DFT results

Task: estimate the DFT (LDA) result for B2 VMn.
Answer: density 7.894 g/cm³, mean distance to the nearest neighbour 2.437 Å, lattice constant a 2.813 Å and mean distance from the Mn site to its 8 nearest neighbours 2.437 Å
As measured, it has a = 2.9 Å (diffraction).

Task: estimate the DFT (PBE) result for SrZrO3 (space group R3m).
Answer: formation energy -3.3 eV/atom
Measurements on SrZrO3 (Pnma) find a formation enthalpy of -1767.3 kJ/mol (298 K).